Calculated properties

Calculations on trigonal In2GaSb3 (space group P3m1) with MACE-MPA-0 (machine-learned potential) yield an elastic modulus C44 of 16.74 GPa, a Poisson's ratio (Voigt–Reuss–Hill average) of 0.304, an empirically estimated Vickers hardness of 2.942 GPa, an aggregate compressional wave velocity VP of 3.575 km s⁻¹, a speed of sound (shear waves, polycrystal) of 1.898 km s⁻¹ and a θD from elastic constants of 194.9 K.
With PET-MAD-S 1.6 (machine-learned potential), we obtain for delafossite CuScO2 (space group R-3m) an elastic modulus C44 of 23.48 GPa, a Poisson's ratio (Voigt–Reuss–Hill average) of 0.342, an aggregate compressional wave velocity VP of 6.828 km s⁻¹, a speed of sound (shear waves, polycrystal) of 3.349 km s⁻¹ and a θD from elastic constants of 479.9 K.
With PET-MAD-S 1.6+D3(BJ) (machine-learned potential), we obtain for Ga4Se3S (space group P3m1) an elastic modulus C44 of 10.40 GPa.
With MACE-MPA-0 (machine-learned potential), we obtain for TiReFeNi (space group P4mm) an elastic modulus C44 of 84.88 GPa and a Poisson's ratio (Voigt–Reuss–Hill average) of 0.384.
Calculations on rhombohedral Rb2Cs2PBr (space group R-3m) (keeping the Rb2Cs2PCl lattice) with PET-MAD-S 1.6 (machine-learned potential) yield an elastic modulus C44 of 5.04 GPa, a Poisson's ratio (Voigt–Reuss–Hill average) of 0.332, an aggregate compressional wave velocity VP of 2.426 km s⁻¹, a speed of sound (shear waves, polycrystal) of 1.216 km s⁻¹ and a θD from elastic constants of 113.5 K.
Calculations on trigonal Cd3Hg3S5Se (space group P3m1) with Stillinger-Weber (force field) yield an elastic modulus C44 of 26.83 GPa, a Poisson's ratio (Voigt–Reuss–Hill average) of 0.289, an aggregate compressional wave velocity VP of 3.995 km s⁻¹, a speed of sound (shear waves, polycrystal) of 2.176 km s⁻¹ and a θD from elastic constants of 245.7 K.
With PET-MAD-S 1.6 (machine-learned potential), we obtain for hexagonal AuBeSb (space group P6_3mc) an elastic modulus C44 of 19.66 GPa, a Poisson's ratio (Voigt–Reuss–Hill average) of 0.399, an aggregate compressional wave velocity VP of 3.197 km s⁻¹, a speed of sound (shear waves, polycrystal) of 1.311 km s⁻¹ and a θD from elastic constants of 161.5 K.
Calculations on trigonal YSc2N3 (space group P-3m1) with DFT-PBE (remark: doubtful) yield an elastic modulus C44 of 131.1 GPa, a Poisson's ratio (Voigt–Reuss–Hill average) of 0.202, an aggregate compressional wave velocity VP of 8.604 km s⁻¹, a speed of sound (shear waves, polycrystal) of 5.258 km s⁻¹ and a θD from elastic constants of 743.2 K.
Calculations on hexagonal TaWCo6 (space group P-6m2) with PET-OMat-S (machine-learned potential) yield an elastic modulus C44 of 109.2 GPa, a Poisson's ratio (Voigt–Reuss–Hill average) of 0.281, an aggregate compressional wave velocity VP of 5.670 km s⁻¹, a speed of sound (shear waves, polycrystal) of 3.127 km s⁻¹ and a θD from elastic constants of 456.4 K.
Calculations on Ga2AlN3 (space group I-4m2) with PET-MAD-S 1.6 (machine-learned potential) yield an elastic modulus C44 of 169.7 GPa, a Poisson's ratio (Voigt–Reuss–Hill average) of 0.249, an empirically estimated Vickers hardness of 17.77 GPa, an aggregate compressional wave velocity VP of 8.221 km s⁻¹, a speed of sound (shear waves, polycrystal) of 4.750 km s⁻¹ and a θD from elastic constants of 704.6 K.
Calculations on trigonal Zn3Hg3Se2Te4 (space group P3m1) with DFT-PBEsol (remark: doubtful) yield an elastic modulus C44 of 15.92 GPa, a Poisson's ratio (Voigt–Reuss–Hill average) of 0.358, an aggregate compressional wave velocity VP of 3.103 km s⁻¹, a speed of sound (shear waves, polycrystal) of 1.458 km s⁻¹ and a θD from elastic constants of 158.7 K.
Calculations on tetragonal MnPdNi6 (space group P4/mmm) with PET-OMat-S (machine-learned potential) yield an elastic modulus C44 of 113.6 GPa.
With SevenNet-l3i5 (machine-learned potential), we obtain for rhombohedral LaTaO2S2 (space group R-3m) an elastic modulus C44 of 49.67 GPa, a Poisson's ratio (Voigt–Reuss–Hill average) of 0.363, an aggregate compressional wave velocity VP of 5.309 km s⁻¹, a speed of sound (shear waves, polycrystal) of 2.463 km s⁻¹ and a θD from elastic constants of 315.7 K.
With PET-OMAD-S (machine-learned potential), we obtain for trigonal Ga3PAs2 (space group P3m1) an elastic modulus C44 of 33.54 GPa.
With DFT-PBE, we obtain for trigonal ZnHgSeTe (space group P3m1) an elastic modulus C44 of 14.37 GPa, a Poisson's ratio (Voigt–Reuss–Hill average) of 0.326, an aggregate compressional wave velocity VP of 3.191 km s⁻¹, a speed of sound (shear waves, polycrystal) of 1.621 km s⁻¹ and a θD from elastic constants of 173.4 K.
With PET-MAD-S 1.6 (machine-learned potential), we obtain for trigonal K2Ge2PSb (space group P3m1) an elastic modulus C44 of 18.01 GPa, a Poisson's ratio (Voigt–Reuss–Hill average) of 0.258, an aggregate compressional wave velocity VP of 3.972 km s⁻¹, a speed of sound (shear waves, polycrystal) of 2.268 km s⁻¹ and a θD from elastic constants of 245.4 K.
With PET-OMat-S (machine-learned potential), we obtain for ScGaAl2N4 (space group P3m1) an elastic modulus C44 of 57.71 GPa.
Calculations on hexagonal Co4ZnPb (space group P-6m2) with PET-OMat-S (machine-learned potential) yield an elastic modulus C44 of 11.62 GPa, a Poisson's ratio (Voigt–Reuss–Hill average) of 0.394, an aggregate compressional wave velocity VP of 3.997 km s⁻¹, a speed of sound (shear waves, polycrystal) of 1.672 km s⁻¹ and a θD from elastic constants of 235.9 K.
With PET-MAD-S 1.6 (machine-learned potential), we obtain for tetragonal RbTlMg2F6 (space group P4/mmm) an elastic modulus C44 of 49.19 GPa, a Poisson's ratio (Voigt–Reuss–Hill average) of 0.233, an aggregate compressional wave velocity VP of 4.886 km s⁻¹, a speed of sound (shear waves, polycrystal) of 2.882 km s⁻¹ and a θD from elastic constants of 400.0 K.
Calculations on rhombohedral TiNbCo4 (space group R-3m) with PET-OMat-S (machine-learned potential) yield an elastic modulus C44 of 94.80 GPa, a Poisson's ratio (Voigt–Reuss–Hill average) of 0.274, an aggregate compressional wave velocity VP of 6.288 km s⁻¹, a speed of sound (shear waves, polycrystal) of 3.508 km s⁻¹ and a θD from elastic constants of 501.7 K.
With PET-MAD-S 1.6 (machine-learned potential), we obtain for trigonal ScGaN2 (space group P3m1) an elastic modulus C44 of 59.10 GPa, a Poisson's ratio (Voigt–Reuss–Hill average) of 0.324, an aggregate compressional wave velocity VP of 7.161 km s⁻¹, a speed of sound (shear waves, polycrystal) of 3.654 km s⁻¹ and a θD from elastic constants of 520.1 K.
Calculations on hexagonal SnSe2 (space group P6_3mc) (keeping the SnS2 lattice) with PBE+D3(BJ) yield an elastic modulus C44 of 22.09 GPa.
With MACE-MPA-0 (machine-learned potential), we obtain for rhombohedral Li2CdSnSi2 (space group R3m) an elastic modulus C44 of 20.14 GPa, a Poisson's ratio (Voigt–Reuss–Hill average) of 0.288, an aggregate compressional wave velocity VP of 4.337 km s⁻¹, a speed of sound (shear waves, polycrystal) of 2.368 km s⁻¹ and a θD from elastic constants of 287.7 K.
Calculations on tetragonal NbAs (space group I4_1md) (keeping the NbP lattice) with DFT-PBE (remark: doubtful) yield an elastic modulus C44 of 64.69 GPa, a Poisson's ratio (Voigt–Reuss–Hill average) of 0.344, an aggregate compressional wave velocity VP of 6.461 km s⁻¹, a speed of sound (shear waves, polycrystal) of 3.149 km s⁻¹ and a θD from elastic constants of 418.1 K. When unstrained NbAs (Weyl semimetal phase, I41md) is measured, the Debye temperature is 450 K (single crystal, calorimetric, thermal relaxation calorimetry).
With PET-OMAD-S (machine-learned potential), we obtain for tetragonal WSO6 (space group P4/mmm) an elastic modulus C44 of 86.71 GPa.
With PET-OMat-S (machine-learned potential), we obtain for rhombohedral Cu3PS3 (space group R3c) an elastic modulus C44 of 19.52 GPa, a Poisson's ratio (Voigt–Reuss–Hill average) of 0.302, an aggregate compressional wave velocity VP of 4.156 km s⁻¹, a speed of sound (shear waves, polycrystal) of 2.212 km s⁻¹ and a θD from elastic constants of 282.3 K.
With SevenNet-l3i5 (machine-learned potential), we obtain for rhombohedral MgZn4O5 (space group R-3m) an elastic modulus C44 of 53.98 GPa, a Poisson's ratio (Voigt–Reuss–Hill average) of 0.332, an aggregate compressional wave velocity VP of 6.465 km s⁻¹, a speed of sound (shear waves, polycrystal) of 3.239 km s⁻¹ and a θD from elastic constants of 500.7 K.
With SevenNet-l3i5 (machine-learned potential), we obtain for tetragonal Y2PtZn (space group P4/mmm) an elastic modulus C44 of 24.15 GPa, a Poisson's ratio (Voigt–Reuss–Hill average) of 0.376, an aggregate compressional wave velocity VP of 3.719 km s⁻¹, a speed of sound (shear waves, polycrystal) of 1.656 km s⁻¹ and a θD from elastic constants of 197.3 K.
Calculations on trigonal Ti3W3Al2C4 (space group P-3m1) with PET-MAD-S 1.6 (machine-learned potential) yield an elastic modulus C44 of 149.8 GPa.
With DFT-PBEsol, we obtain for hexagonal MgZnNF (space group P-6m2) an elastic modulus C44 of 47.02 GPa.
Calculations on tetragonal CoAgAl2 (space group P4/mmm) with PET-OMat-S (machine-learned potential) yield an elastic modulus C44 of 58.33 GPa.
With MACE-MPA-0 (machine-learned potential), we obtain for tetragonal MoSiC2 (space group P-4m2) an elastic modulus C44 of 58.06 GPa, a Poisson's ratio (Voigt–Reuss–Hill average) of 0.305, an aggregate compressional wave velocity VP of 6.791 km s⁻¹, a speed of sound (shear waves, polycrystal) of 3.598 km s⁻¹ and a θD from elastic constants of 529.6 K.